Computed values

Calculations on triclinic PN2F5 (No. 1) (at 1.5 gigapascals) with rVV10 yield a theoretical lowest direct band-gap energy E_dir of 7.363 eV.
Calculations on trigonal InAl2NAs2 (No. 156) (+3% equibiaxial strain in (0001), other strain components zero) with SCAN0 yield a theoretical lowest direct band-gap energy E_dir of 0.899 eV, a strain energy of 22.07 meV atom⁻¹ and a mean biaxial stress (tension positive) of 6.080 GPa.
Calculations on orthorhombic ordered In0.4Ga0.6P0.4As0.6 (No. 44) (biaxially strained by +1% in the (001) plane) with DFT (r2SCAN) yield a theoretical lowest direct band-gap energy E_dir of 0.704 eV.
With GW (G0W0 from r2SCAN), we obtain for YScIn2N4 (R-3m) a theoretical lowest direct band-gap energy E_dir of 2.878 eV.
With rVV10, we obtain for tetragonal rubidium aluminate (No. 122) a theoretical lowest direct band-gap energy E_dir of 3.723 eV.
With HISS, we obtain for Bi2OSe2 (C2/m) a theoretical lowest direct band-gap energy E_dir of 1.717 eV.
Calculations on cubic BaCaAgBi intermetallic (No. 216) with evGW0@r2SCAN yield a theoretical lowest direct band-gap energy E_dir of 0.668 eV.
Calculations on BaSr2ZnSi2O8 (P-3m1) with PBEsol+U yield a theoretical lowest direct band-gap energy E_dir of 4.841 eV.
With GW (G0W0 from HSE06), we obtain for Tl3VO4 (Imm2) (+1.5% uniaxial strain along [100]) a theoretical lowest direct band-gap energy E_dir of 4.249 eV.
With DFT (PBEsol), we obtain for orthorhombic Rb2Pt3Te4 (rubidium platinum telluride) (No. 69) a theoretical lowest direct band-gap energy E_dir of 0.863 eV.
With hybrid DFT (HSE06), we obtain for tetragonal Fr2AsOCl4F (No. 107) (-2.4% strain along [001], no Poisson relaxation) a theoretical lowest direct band-gap energy E_dir of 3.549 eV.
Calculations on double perovskite Sr2AlTaO6 (Fm-3m) (+2% biaxial strain in the (110) plane) with r2SCANh yield a theoretical lowest direct band-gap energy E_dir of 4.824 eV.
Calculations on rhombohedral LaLu4AgS8 (lanthanum lutetium silver sulfide) (No. 160) with WC yield a theoretical lowest direct band-gap energy E_dir of 1.835 eV.
With rSCAN, we obtain for monoclinic CaAsH (No. 11) (lattice fixed to that of SrAsH) a theoretical lowest direct band-gap energy E_dir of 1.178 eV.
With hybrid DFT (HSE06), we obtain for tetragonal Ba2CdWO6 (barium cadmium tungsten oxide) (No. 87) (at 6 gigapascals) a theoretical lowest direct band-gap energy E_dir of 4.859 eV.
With HSE12s, we obtain for orthorhombic ordered Sc0.75In0.25N (No. 65) a theoretical lowest direct band-gap energy E_dir of 2.051 eV.
With hybrid DFT (HSE06), we obtain for monoclinic Rb5HBr3F (No. 8) (lattice fixed to that of Cs5HBr3F) a theoretical lowest direct band-gap energy E_dir of 4.029 eV.
Calculations on tetragonal indium phosphate (No. 141) with N12 yield a theoretical lowest direct band-gap energy E_dir of 3.555 eV.
With LDA (VWN), we obtain for tetragonal ordered BeSe0.25Te0.75 (No. 115) (at 4 gigapascals) a theoretical lowest direct band-gap energy E_dir of 1.687 eV.
Calculations on monoclinic TlHfS2Cl (No. 11) with GW (G0W0 from HSE06) yield a theoretical lowest direct band-gap energy E_dir of 2.724 eV.
With hybrid DFT (HSE06), we obtain for hexagonal lithium peroxide (No. 187) (at 12 gigapascals) a theoretical lowest direct band-gap energy E_dir of 4.505 eV. In experiments on LiO (P63/mmc) at ambient pressure, the optical gap is 3.0 eV (powder, 295 K, UV/Vis diffuse reflectance).
With r2SCANh, we obtain for rhombohedral ordered Mg0.6Zn0.4Se (No. 166) a theoretical lowest direct band-gap energy E_dir of 2.116 eV.
Calculations on MgHg2Te3 (Imm2) (at 4 GPa) with DD-RSH-CAM yield a theoretical lowest direct band-gap energy E_dir of 1.452 eV.
With hybrid DFT (HSE06), we obtain for SnCd2SSe2 (P3m1) a theoretical lowest direct band-gap energy E_dir of 1.195 eV.
With QSGW, we obtain for zinc-blende MgSe (F-43m) a theoretical lowest direct band-gap energy E_dir of 4.990 eV. In experiments on MgSe (F-43m), the band gap is 4.05 eV (zinc blende, 300 K).
Calculations on orthorhombic disilicon dinitride oxide (No. 36) (biaxially strained by +1.5% in the (001) plane) with DFT (PBEsol) yield a theoretical lowest direct band-gap energy E_dir of 4.730 eV.
Calculations on monoclinic silver plumbite (No. 15) (biaxially strained by +1.2% in the (010) plane) with hybrid DFT (HSE06) yield a theoretical lowest direct band-gap energy E_dir of 2.661 eV.
With hybrid DFT (HSE06), we obtain for rhombohedral ordered Ga0.75Al0.25As0.5Sb0.5 (No. 160) (uniaxial [1-100] strain of -1%) a theoretical lowest direct band-gap energy E_dir of 0.209 eV.
Calculations on rhombohedral SrNiF6 (strontium nickel fluoride) (No. 166) (at 4 gigapascals) with hybrid DFT (HSE06) yield a theoretical lowest direct band-gap energy E_dir of 4.071 eV.
Calculations on orthorhombic SnSi5C6 (No. 21) with HLE16 yield a theoretical lowest direct band-gap energy E_dir of 2.145 eV.
Calculations on cubic Cs2RbInF6 (cesium rubidium indium fluoride) (No. 225) with DD-RSH-CAM yield a theoretical lowest direct band-gap energy E_dir of 11.92 eV.
With DFT (r2SCAN), we obtain for TaNbP2O10 (Amm2) a theoretical lowest direct band-gap energy E_dir of 3.390 eV.